{"compound": "W4SeTe7", "space_group": "P3m1", "method": "LDA", "remark": "doubtful", "electron effective mass [electron masses]": 0.45}
{"compound": "W2Al5N7", "space_group": "P-6m2, no. 187", "method": "PET-OMat-S (machine-learned potential)", "volume [Å³ per atom]": 9}
{"compound": "ordered In0.5Ga0.5Sb", "space_group": "P3m1, no. 156", "method": "PBEsol", "formation energy [eV per atom]": -0.1}
{"compound": "Ti", "space_group": "P6/mmm", "system": "-0.8% biaxial strain in the (11-20) plane", "method": "LDA", "volume [Å³ per atom]": 16, "measured": "unstrained Ti (P63/mmc): volume 17.64 Å³/atom (diffraction)"}
{"compound": "ordered GeS0.125Se0.875", "space_group": "Pm, no. 6", "system": "+3% (001) biaxial strain, out-of-plane dimension fixed", "method": "rev-vdW-DF2", "hole mass (harmonic mean over directions) [m_e]": 0.518, "energy relative to the unstrained cell [meV/atom]": 11.31, "mean in-plane stress, positive in tension [GPa]": 2.477}
{"compound": "Cd3Te3O10", "space_group": "P21, no. 4", "method": "MACE-MPA-0+D3(BJ) (machine-learned potential)", "volume [Å³ per atom]": 15}
{"compound": "SiO2", "space_group": "C2221", "method": "r2SCAN", "formation energy [eV per atom]": -3.1, "measured": "SiO2 (P3221): formation enthalpy -910.6 kJ/mol (298.15 K, CODATA key value)"}
{"compound": "ThCoGa4", "space_group": "Cmcm", "system": "-4.5% uniaxial strain along [001], other dimensions held", "method": "PBEsol", "density of states within about 0.4 eV of the Fermi level [states/eV per atom]": 0.406, "energy relative to the unstrained cell [meV/atom]": 20.65, "uniaxial stress, positive in tension [GPa]": -9.120}
{"compound": "Fe14CoNi", "space_group": "Cmmm, no. 65", "method": "SevenNet-0 (machine-learned potential)", "volume [Å³ per atom]": 12}
{"compound": "ordered ZnSe0.6Te0.4", "space_group": "Imm2, no. 44", "system": "uniaxial ε_[001] = +2%, ε_⊥ = 0", "method": "PBE+D3(BJ)", "hole mass (harmonic mean over directions) [m_e]": 0.386, "energy relative to the unstrained cell [meV/atom]": 2.444, "uniaxial stress, positive in tension [GPa]": 1.493}
{"compound": "awaruite (Ni3Fe)", "system": "at 2.5 GPa", "method": "EAM (force field)", "remark": "without LO-TO splitting", "highest zone-center phonon [cm⁻¹]": 453}
{"compound": "Ge3Si3N8", "space_group": "Pm", "system": "-1% biaxial strain in the (100) plane", "method": "LDA", "remark": "doubtful", "electron effective mass [electron masses]": 0.49}
{"compound": "CsCl-type ScAl", "method": "PBE", "density of states within about 0.2 eV of the Fermi level [states/eV per atom]": 0.415, "mean Fermi velocity [10⁵ m/s]": 4.587, "shear modulus (Hill average) [GPa]": 41.24, "Young's modulus (Hill average) [GPa]": 104.9, "elastic constant C11 [GPa]": 92.44, "elastic constant C12 [GPa]": 68.96}
{"compound": "elpasolite CLYC", "system": "under uniaxial strain of +2% in the [110] direction", "method": "LDA", "electron effective mass [electron masses]": 1.37}
{"compound": "beta-tin nitride", "system": "+2% biaxial strain parallel to (0001)", "method": "PBEsol+D3", "volume [Å³ per atom]": 17}
{"compound": "NaAlSi2O6 jadeite", "system": "-0.75% biaxial strain parallel to (001)", "method": "r2SCAN", "energy relative to the unstrained cell [meV/atom]": 1.221, "mean in-plane stress, positive in tension [GPa]": -2.267}
{"compound": "barium iron tantalate", "space_group": "Fm-3m, no. 225", "method": "PBE", "magnetic moment [μB per atom]": 0.5}
{"compound": "ferroelectric LiNbO3", "space_group": "R3c", "method": "PET-OMat-S+D3(BJ) (machine-learned potential)", "volume [Å³ per atom]": 11, "measured": "volume 10.62 Å³/atom (293 K, diffraction)"}
{"compound": "ordered Si0.5Ge0.5", "space_group": "P3m1, no. 156", "system": "+0.8% biaxial strain parallel to (0001)", "method": "PBE", "lattice constant a [Å]": 3.993, "lattice constant c [Å]": 12.96, "density [g/cm³]": 3.740, "mean distance to the nearest neighbour [Å]": 2.416, "shortest distance from Ge to its first shell of neighbours [Å]": 2.428, "longest distance from Ge to its first shell of neighbours [Å]": 2.504}
{"compound": "Mg5ZnS6", "space_group": "Cmmm, no. 65", "method": "MACE-MPA-0 (machine-learned potential)", "formation energy [eV per atom]": -1.3}
{"compound": "PtFe", "space_group": "R-3m, no. 166", "system": "-1% biaxial strain parallel to (0001)", "method": "PBEsol", "remark": "not the ground state", "theoretical band gap [eV]": 0.0, "measured": "unstrained PtFe (P4/mmm): band gap 0 eV (metallic, no gap)"}
{"compound": "ordered Ga0.75Al0.25Sb", "space_group": "Pmm2, no. 25", "system": "uniaxial ε_[010] = +1.5%, ε_⊥ = 0", "method": "mBJ", "electron effective mass [electron masses]": 0.15}
{"compound": "HAlO2", "system": "ultrathin sheet, uniaxially strained in-plane by +2.4%, normal to a shortest lattice vector, remaining dimensions unchanged", "method": "PBE", "remark": "doubtful: the differences between the cells may be largely numerical noise or rounding", "electron effective mass [electron masses]": 0.67}
{"compound": "IrCo2", "space_group": "P-3m1, no. 164", "system": "at 20 GPa", "method": "PBEsol", "remark": "not the ground state", "density of states within about 0.2 eV of the Fermi level [states/eV per atom]": 1.301, "mean Fermi velocity [10⁵ m/s]": 3.282, "spin polarisation near the Fermi level [%]": -11.97, "largest spin moment on one atom [μB]": 1.442}
{"compound": "InScAl2N4", "space_group": "P3m1", "system": "at 6 GPa", "method": "PBE", "lattice constant a [Å]": 3.293, "lattice constant c [Å]": 10.62, "density [g/cm³]": 4.493, "mean distance to the nearest neighbour [Å]": 1.952, "shortest distance from In to its first shell of neighbours [Å]": 2.080, "longest distance from In to its first shell of neighbours [Å]": 2.166}
{"compound": "HfSeTe", "system": "ultrathin sheet", "method": "r2SCAN", "remark": "doubtful: it includes the strain energy of another functional's geometry", "formation energy [eV per atom]": -1.2}
{"compound": "ordered Ga0.5Al0.5N", "space_group": "R-3m, no. 166", "method": "PBEsol", "remark": "without LO-TO splitting", "highest zone-center phonon [cm⁻¹]": 683}
{"compound": "lithium antimonide", "space_group": "Fm-3m, no. 225", "method": "PBE", "bulk modulus [GPa]": 33}
{"compound": "fluorite-type cobalt disilicide", "space_group": "Fm-3m, no. 225", "system": "-0.8% biaxial strain parallel to (001)", "method": "PBEsol", "density of states within about 0.2 eV of the Fermi level [states/eV per atom]": 0.338, "mean Fermi velocity [10⁵ m/s]": 7.514, "energy relative to the unstrained cell [meV/atom]": 1.019, "mean in-plane stress, positive in tension [GPa]": -1.664}
{"compound": "NbW2ReS8", "space_group": "P3m1, no. 156", "method": "LDA", "theoretical band gap [eV]": 0.0}
{"compound": "ZnAg6Cl8", "space_group": "Fm-3m, no. 225", "method": "PET-OMat-S (machine-learned potential)", "remark": "without LO-TO splitting", "highest zone-center phonon [cm⁻¹]": 208}
{"compound": "ordered Hf0.125Zr0.875N", "space_group": "I4/mmm, no. 139", "system": "under uniaxial strain of -1% in the [100] direction", "method": "PBE", "theoretical band gap [eV]": 0.0}